compound  symmetry  theory  result  measured
Al3AsSb2  P3m1, no. 156  PET-OMAD-S (machine-learned potential)  elastic constant C44 26.22 GPa; Poisson's ratio (Hill average) 0.269; Vickers hardness (empirical estimate) 4.470 GPa; longitudinal speed of sound in a polycrystal 4.782 km/s; transverse speed of sound in a polycrystal 2.688 km/s; elastic Debye temperature 296.9 K  -
YVO4  I41/amd  GGA-PBEsol  elastic constant C44 45.88 GPa; highest zone-centre vibration of the computed cell 899.5 cm⁻¹; Poisson's ratio (Hill average) 0.337; longitudinal speed of sound in a polycrystal 6.925 km/s; transverse speed of sound in a polycrystal 3.438 km/s; elastic Debye temperature 486.6 K  C44 = 48.3 GPa; YVO4 (I41/amd): Poisson's ratio = 0.33 (single crystal, Nd-doped)
BSiPN4  R3, no. 146  PET-OMat-S (machine-learned potential)  elastic constant C44 43.96 GPa; Poisson's ratio (Hill average) 0.301; longitudinal speed of sound in a polycrystal 11.51 km/s; transverse speed of sound in a polycrystal 6.143 km/s; elastic Debye temperature 893.8 K  -
Ca2Zn2O2SeTe  P3m1, no. 156  PET-OMat-S (machine-learned potential)  elastic constant C44 20.15 GPa; Poisson's ratio (Hill average) 0.299; longitudinal speed of sound in a polycrystal 4.401 km/s; transverse speed of sound in a polycrystal 2.356 km/s; elastic Debye temperature 285.7 K  -